ordered Si0.5Ge0.5 [I-4m2, #119], on the lattice of SiSn; revTPSS; D(E) averaged from about 0.2 eV below to about 0.2 eV above E_F 0.456 states/eV per atom
rock-salt YN [Fm-3m]; SevenNet-l3i5 (machine-learned potential); polycrystalline longitudinal elastic wave velocity v_l 7.189 km/s; isotropic aggregate V_S 4.298 km/s; Debye temperature Θ_D from the average sound velocity 575.5 K
ordered PbTe0.5S0.5 [Imma, #74]; SCAN; calculated bandgap energy 0.00 eV
SiWO5 [Pm, #6]; DFT (PBEsol); average distance from the Si site to its 5 nearest neighbors 1.739 Å
ordered Ge0.375Si0.625 [Amm2, #38], +4.5% biaxial strain in the (001) plane, other dimensions held; PBEsol0; calculated bandgap energy 1.35 eV
SnBiBr [P3m1]; DFT (PBEsol); mean Fermi speed 3.648 10⁵ m/s
SC16 GaAs [Pa-3, #205]; PBE+D3(BJ); atomic volume 21.0 Å3/atom; vs lab value: GaAs (F-43m): volume 22.59 Å³/atom (diffraction)
LaFeGe [P-62m, #189], on the lattice of ScFeGe; r2SCAN meta-GGA; calculated bandgap energy 0.00 eV
GaAlNAs [P3m1, #156]; PW91; ΔE_f -0.34 eV/atom
Ru2IrNi [P-6m2, #187]; r²SCAN+rVV10; ΔE_f 0.10 eV/atom
WTi3O8 [P2/m], at 5 GPa; DFT (PBEsol); largest Ti–ligand distance in the first coordination shell 1.988 Å; change in cell volume -2.011 %
matlockite-type BaFI, -1.5% uniaxial strain along [110]; DFT (PBE) (remark: doubtful); harmonic average of the effective mass of holes over crystal directions 1.014 m_e